{"compound": "MgZrTiO5", "space_group": "Cmc21", "system": "at 2 GPa", "method": "hybrid DFT (HSE06)", "calculated direct gap Eg,dir [eV]": 5.130}
{"compound": "ordered MgSe₀.₅Te₀.₅", "space_group": "I4̄2d", "method": "GW (G0W0 from r2SCAN)", "calculated direct gap Eg,dir [eV]": 3.962}
{"compound": "BeZn₂S₃", "space_group": "R3m", "method": "DFT-PBEsol", "calculated direct gap Eg,dir [eV]": 2.783}
{"compound": "BaGeAs₂O₈", "space_group": "C2/m", "method": "evGW@r2SCAN", "calculated direct gap Eg,dir [eV]": 6.952}
{"compound": "InAl₂NP₂", "space_group": "Imm2", "system": "(001) biaxial strain, ε = +1.5%", "method": "DFT (LDA)", "calculated direct gap Eg,dir [eV]": 0.888}
{"compound": "LaTaO₄", "space_group": "C2/m", "system": "in the unit cell of LuTaO₄", "method": "SOGGA11", "calculated direct gap Eg,dir [eV]": 4.334}
{"compound": "SnGe4Se4Te", "space_group": "R3m", "system": "-1.5% biaxial strain in the (0001) plane", "method": "DFT-PBEsol", "remark": "doubtful: it relaxed to a cell whose proportions differ from the given one's by over 8%", "calculated direct gap Eg,dir [eV]": 0.265}
{"compound": "Sc₂Te₃", "space_group": "C2/c", "system": "at p = 2 GPa", "method": "DFT (r2SCAN)", "remark": "doubtful: the gap is so narrow that the bands may be crossed or inverted", "calculated direct gap Eg,dir [eV]": 0.528}
{"compound": "Ba₂CaWO₆", "space_group": "Fm3̄m", "method": "QSGW", "calculated direct gap Eg,dir [eV]": 5.480, "experiment": "Ba2CaWO6 (I4/m): band gap 3.6 eV (powder, diffuse reflectance)"}
{"compound": "zinc-blende CdSe", "space_group": "F-43m", "system": "-1.5% biaxial strain in the (111) plane", "method": "PBE0", "calculated direct gap Eg,dir [eV]": 1.873, "experiment": "unstrained CdSe (sphalerite, F-43m): band gap 1.7 eV (300 K, direct)"}
{"compound": "TeAsI", "space_group": "P6₃mc", "method": "DFT (LDA)", "calculated direct gap Eg,dir [eV]": 1.009}
{"compound": "Mg2SeBr2", "space_group": "P-3m1", "method": "HSE06+D3(BJ)", "calculated direct gap Eg,dir [eV]": 4.301}
{"compound": "LiBiS₂", "space_group": "R3̄m", "system": "+1.5% (0001) biaxial strain, out-of-plane dimension fixed", "method": "DD-r2SCANH", "calculated direct gap Eg,dir [eV]": 2.165}
{"compound": "InPS2Se2", "space_group": "P1", "method": "DFT-PBEsol", "calculated direct gap Eg,dir [eV]": 1.927}
{"compound": "Li2TlAlSe4", "space_group": "I-4", "system": "-3% biaxial strain in the (001) plane, other dimensions held", "method": "MS2", "calculated direct gap Eg,dir [eV]": 2.043}
{"compound": "MgGeSe2", "space_group": "P-3m1", "method": "DFT (LDA)", "calculated direct gap Eg,dir [eV]": 0.767}
{"compound": "Li₁₀N₃Br", "space_group": "P6̄m2", "method": "DSH", "calculated direct gap Eg,dir [eV]": 3.594}
{"compound": "Be₃Cd₂Zn₂S₇", "space_group": "R3m", "system": "in the unit cell of Be₃Cd₂Zn₂Se₇", "method": "hybrid DFT (HSE06)", "calculated direct gap Eg,dir [eV]": 2.601}
{"compound": "CdMg3O4", "space_group": "P-4m2", "method": "hybrid DFT (HSE06)", "calculated direct gap Eg,dir [eV]": 3.241}
{"compound": "HfSn2Se6", "space_group": "R-3", "system": "at 2 GPa", "method": "HSE06+D3(BJ)", "calculated direct gap Eg,dir [eV]": 1.042}
{"compound": "NaLuBi₂O₆", "space_group": "R3", "method": "HISS", "calculated direct gap Eg,dir [eV]": 2.213}
{"compound": "CdSiN2", "space_group": "I-42d", "system": "-2.25% biaxial strain in the (001) plane", "method": "hybrid DFT (HSE06)", "calculated direct gap Eg,dir [eV]": 3.755}
{"compound": "TiRhAs", "space_group": "F4̄3m", "method": "DFT (LDA)", "calculated direct gap Eg,dir [eV]": 1.848}
{"compound": "Ta₂O₅", "space_group": "Cmmm", "system": "+5.4% shear, axes [100] and [010]", "method": "revPBE0", "calculated direct gap Eg,dir [eV]": 5.231, "experiment": "unstrained Ta2O5 (Amm2): band gap 4.0 eV (powder, diffuse reflectance)"}
{"compound": "Pb₄Cd₂S₃Se₃", "space_group": "C2/m", "system": "uniaxial [010] strain of +0.75%", "method": "M06-HF", "calculated direct gap Eg,dir [eV]": 5.877}
{"compound": "AlSb", "system": "(110) biaxial strain, ε = +1.6%", "method": "N12-SX", "calculated direct gap Eg,dir [eV]": 2.071, "experiment": "unstrained AlSb (zincblende, F-43m): smallest direct gap 2.2 eV (300 K)"}
{"compound": "Zn₆S₅Te", "space_group": "Cm", "system": "+2% strain along the [010] axis, no transverse cell relaxation", "method": "DD-RSH-CAM", "calculated direct gap Eg,dir [eV]": 2.306}
{"compound": "β-InSe", "system": "uniaxial [112̄0] strain of +0.5%", "method": "TASK", "calculated direct gap Eg,dir [eV]": 1.493, "experiment": "unstrained InSe (P63/mmc): band gap 1.34 eV (single crystal, 17 K, optical absorption edge)"}
{"compound": "BeZnS₂", "space_group": "P4̄m2", "system": "uniaxial [001] strain of -1.5%", "method": "hybrid DFT (HSE06)", "calculated direct gap Eg,dir [eV]": 4.163}
{"compound": "CuGaI₄", "space_group": "I4̄", "system": "at p = 2 GPa", "method": "r2SCAN-L", "calculated direct gap Eg,dir [eV]": 1.829}
{"compound": "ordered GaAs₀.₂₅Sb₀.₇₅", "space_group": "Pmm2", "method": "hybrid DFT (HSE06)", "calculated direct gap Eg,dir [eV]": 0.688, "experiment": "GaAs0.25Sb0.75 (alloy, F-43m): band gap 0.68 eV (polycrystal, 300 K, optical)"}
{"compound": "A-type Y₂O₃", "space_group": "P3̄m1", "system": "(0001) biaxial strain, ε = +1.6%", "method": "hybrid DFT (HSE06)", "calculated direct gap Eg,dir [eV]": 5.988, "experiment": "unstrained Y2O3 (Ia-3): band gap 5.6 eV (approximate value)"}